When AlInP2 (space group P3m1) is calculated with GGA-PBE, the εs is 11.9. We ran GW (G0W0@PBE) on WZ indium phosphide (at a pressure of 0.5 GPa) and found that its calculated minimum direct band gap is 1.119 eV. Measurements on InP (P63mc) find a band gap of 1.42 eV (nanostructure, 300 K, photoluminescence).